* CuCd(SeO₃)₂ (P2₁/c): GGA-PBEsol formation energy -0.88 eV/atom
* ScSI (Pmmn): BLYP (remark: it relaxed far from the starting structure) formation energy -1.74 eV/atom
* La₄FeSb₂Se₁₀ (Pbcm): GGA-PBE formation energy -1.27 eV/atom
* Sr₂(VO)₃(SeO₃)₅ (Pnma): PBE+D3 formation energy -1.70 eV/atom
* iron orthotitanate (Fe₂TiO₄) (Imma): rVV10 formation energy -2.00 eV/atom; vs experiment: Fe2TiO4 (ulvöspinel, Fd-3m): formation enthalpy = -1497.5 kJ/mol (298 K)
* alpha-copper(I) thiocyanate: optB86b-vdW formation energy 0.16 eV/atom
* ferroelectric tin thiohypodiphosphate: r²SCAN formation energy -0.41 eV/atom
* tetragonal BaC2 (I4/mmm): r²SCAN formation energy -0.06 eV/atom; vs experiment: formation enthalpy = -18 kcal/mol, or -0.26 eV/atom (298 K)
* huntite-type gadolinium iron borate: HSEsol formation energy -2.44 eV/atom
* cubic Laves phase lanthanum dialuminide: BLYP formation energy -0.50 eV/atom; vs experiment: formation enthalpy = -150.62 kJ/mol (298 K)
* A15 Ti₃Ir: BEEF-vdW formation energy -0.55 eV/atom
* diiron phosphide (Fe₂P) (P6̄2m): vdW-DF-cx formation energy -0.52 eV/atom; vs experiment: formation enthalpy = -39 kcal/mol (298 K)
* Heusler Ru₂MnGa (Fm3̄m): BEEF-vdW, with its ensemble's spread formation energy -0.27 eV/atom
* geversite (platinum diantimonide): PBE+D3 formation energy -0.49 eV/atom; vs experiment: formation enthalpy = -159.6 kJ/mol (powder, high-temperature direct synthesis calorimetry)
* boron antimonide (BSb) (F4̄3m): optB88-vdW formation energy 0.36 eV/atom
* chalcopyrite CuGaS2 (I-42d): BEEF-vdW formation energy -0.59 eV/atom
* β-tungsten oxide (W₁₀O₂₉): GGA-PBE formation energy -2.17 eV/atom; vs experiment: formation enthalpy = -16200 kJ/mol for W20O58 (monoclinic)
* Heusler Fe₂VSn: PET-OMATPES (a learned potential that was trained on r2SCAN), at its own relaxed structure and not DFT's formation energy 0.05 eV/atom
* Cu3Au-type PdAu₃: r²SCAN formation energy -0.08 eV/atom; vs experiment: PdAu3 (alloy, Fm-3m): formation enthalpy = -32 kJ/mol (298 K, direct reaction calorimetry)
* rocksalt potassium hydride: MS2 formation energy -0.30 eV/atom; vs experiment: formation enthalpy = -57.74 kJ/mol (298 K)
* D019 yttrium trialuminide (P6₃/mmc): BLYP formation energy -0.47 eV/atom; vs experiment: formation enthalpy = -185.6 kJ/mol (Calvet calorimetry)
* AuTeI (P2₁/c): BLYP (remark: it relaxed far from the starting structure) formation energy -0.19 eV/atom
* Tl₂CeP₂S₇ (P2₁/c): r2SCANh formation energy -0.96 eV/atom
* KBaB₅O₉ (P2₁/c): r2SCANh formation energy -2.76 eV/atom
* zincblende aluminum phosphide: r²SCAN formation energy -0.76 eV/atom; vs experiment: formation enthalpy = -166.5 kJ/mol (single crystal, 298 K)
* B2 YIr: r²SCAN formation energy -0.88 eV/atom; vs experiment: formation enthalpy = -132 kJ/mol (powder, direct synthesis calorimetry at 1473 K)
* alpha-aluminum oxyhydroxide: r2SCANh formation energy -2.52 eV/atom; vs experiment: formation enthalpy = -999.4 kJ/mol, or -2.59 eV/atom (diaspore, 298.15 K)
* infinite-layer LaNiO₂: optB88-vdW formation energy -2.43 eV/atom
* Ba3MgNb2O9 (P-3m1): PBE0 formation energy -3.05 eV/atom
* rocksalt lanthanum nitride: PET-OMat (a learned potential that was trained on PBE), at its own relaxed structure and not DFT's formation energy -1.31 eV/atom; vs experiment: formation enthalpy = -72 kcal/mol (298 K)
* B2 CoAl (Pm-3m): HSEsol formation energy -0.53 eV/atom; vs experiment: formation enthalpy = -26.4 kcal/mol (CsCl type)
* Ba₂B₁₀O₁₇ (P1̄): DFT-LDA formation energy -2.90 eV/atom